Calculated properties

## Ag₂PbBiI (P3m1)
rev-vdW-DF2 results
remark: doubtful: the gap is so narrow that the bands may be inverted
m_h* (harmonic average over directions): 0.298 mₑ

## Na₃Cl₂Br (P-6m2)
GGA-PBEsol results
lowest q = 0 optical phonon frequency ν_opt (minus sign if imaginary): 62.07 cm^-1
mean clamped-ion dielectric constant: 2.690

## Ca2SnGeF8 (P4mm)
HSE results
computed band gap E_g: 4.80 eV

## Ga₃ScO₆ (R3)
revPBE results
m_h* (harmonic average over directions): 2.232 mₑ

## Hf₂TaTiO₈ (P-4m2)
GGA-PBE results
density: 9.067 g cm⁻³
mean NN distance: 2.032 angstrom
a-axis length: 3.555 angstrom
c-axis length: 10.34 angstrom
average Ta-site bond length (4 nearest neighbors): 2.012 angstrom

## hexagonal diamond tin (P6₃/mmc), biaxially strained by -2% in the (11-20) plane
PET-OMat-S (machine-learned potential) results
total energy per atom referenced to zero strain: 6.985 meV atom⁻¹
average in-plane normal stress (+ tensile, − compressive): -1.510 GPa

## silver (R-3m)
optB88-vdW results
DOS near E_F (about ±0.2 eV): 0.283 states/eV per atom
avg. Fermi velocity v_F: 13.47 10⁵ m/s

## HfWCoSi2 (I-4m2), +3% biaxial strain in the (001) plane, other dimensions held
PET-OMat-S (machine-learned potential) results
total energy per atom referenced to zero strain: 27.89 meV atom⁻¹
average in-plane normal stress (+ tensile, − compressive): 9.139 GPa

## Co₂NiPt (I4/mmm)
GGA-PBEsol results
magnetization M: 1.13 μ_B/atom

## AlCu (R-3m)
CHGNet 0.3.0 (machine-learned potential) results
volume: 14.0 A^3/atom
measured: AlCu (C2/m): volume 14.03 Å³/atom (diffraction)

## Mg₂Zn₂SeTe₃ (Pm), biaxially strained by +3% in the (001) plane
MACE-MPA-0 (machine-learned potential) results
total energy per atom referenced to zero strain: 12.97 meV atom⁻¹
average in-plane normal stress (+ tensile, − compressive): 2.176 GPa

## SnPtTe₄ (P2/m), biaxially strained by -1% in the (010) plane
rev-vdW-DF2 results
remark: doubtful
DOS near E_F (about ±0.2 eV): 0.416 states/eV per atom

## TaVMoO₈ (Cm), uniaxial [001] strain of -1%
GGA-PBEsol results
computed minimum direct energy gap: 1.562 eV

## B1 vanadium carbide
r²SCAN results
DOS near E_F (about ±0.2 eV): 0.547 states/eV per atom
avg. Fermi velocity v_F: 4.822 10⁵ m/s

## AgYSTe (R3m)
DFT-LDA results
remark: doubtful
conduction-band effective mass: 0.22 mₑ

## Ge₄SSe₃ (Pm), pressurized to 2 GPa
rev-vdW-DF2 results
conduction-band effective mass: 0.19 mₑ